D019 SnFe3 (space group P63/mmc, no. 194) by BEEF-vdW -> density of states within about 0.4 eV of the Fermi level 0.681 states/eV per atom, spin polarisation near the Fermi level -22.63 %, largest spin moment on one atom 2.419 μB [lab value: ordered moment = 2.2 μB (for Fe, saturation magnetisation)]
tetragonal AlHfC2 (space group P4/mmm, no. 123) by PBEsol+SOC -> density of states within about 0.4 eV of the Fermi level 0.516 states/eV per atom
monoclinic AlMo6Ti (space group C2/m, no. 12), neutral vacancy on the molybdenum sublattice (V_Mo) (next to 3 Al, 10 Mo and 1 Ti), 24 atoms per supercell by HSE06 -> density of states within about 0.4 eV of the Fermi level 0.596 states/eV per atom
trigonal Pt5S5Se3Te2 (space group P3m1, no. 156), neutral vacancy on the tellurium sublattice (V_Te) (site 2 of 2), 45 atoms per supercell by SCAN+rVV10 -> density of states within about 0.4 eV of the Fermi level 0.245 states/eV per atom
trigonal AlMn8NbHf2 (space group P3m1, no. 156), titanium substitutional on hafnium (Ti_Hf) (next to 3 Al, 12 Mn and 1 Nb), substitution level 1/6 by BEEF-vdW -> density of states within about 0.4 eV of the Fermi level 1.220 states/eV per atom, spin polarisation near the Fermi level 4.78 %, net spin moment of the cell 4.054 μB, largest spin moment on one atom 0.917 μB
trigonal Ga2Zn2YSr (space group P-3m1, no. 164), neutral gallium-on-yttrium antisite defect (Ga_Y), 24 atoms per supercell by r2SCAN+SOC -> density of states within about 0.4 eV of the Fermi level 0.410 states/eV per atom
hexagonal MnYC2 (space group P63/mmc, no. 194), neutral vacancy on the manganese sublattice (V_Mn), 32 atoms per supercell by MVS -> density of states within about 0.4 eV of the Fermi level 0.326 states/eV per atom, spin polarisation near the Fermi level -4.26 %, net spin moment of the cell 21.25 μB, largest spin moment on one atom 3.336 μB
hexagonal dinickel germanide (space group P-62m, no. 189) by PBEsol -> density of states within about 0.4 eV of the Fermi level 0.489 states/eV per atom
Pt2CuAl (space group P4/mmm), neutral Pt-on-Al antisite, 32-atom cell by PBEsol -> density of states within about 0.4 eV of the Fermi level 0.334 states/eV per atom
triclinic Al10CuMo (space group P-1, no. 2), neutral vacancy on the aluminum sublattice (V_Al) (next to 9 Al and 3 Cu), 36 atoms per supercell by r2SCAN+SOC -> density of states within about 0.4 eV of the Fermi level 0.453 states/eV per atom
Hf2GaAl3 (space group R-3m), Zr substituting for Hf, 1 in 8 by HSE12 -> density of states within about 0.4 eV of the Fermi level 0.217 states/eV per atom
tetragonal NiPtMo6 (space group P4/mmm, no. 123), neutral vacancy on the nickel sublattice (V_Ni), 32 atoms per supercell by HSE03 -> density of states within about 0.4 eV of the Fermi level 0.748 states/eV per atom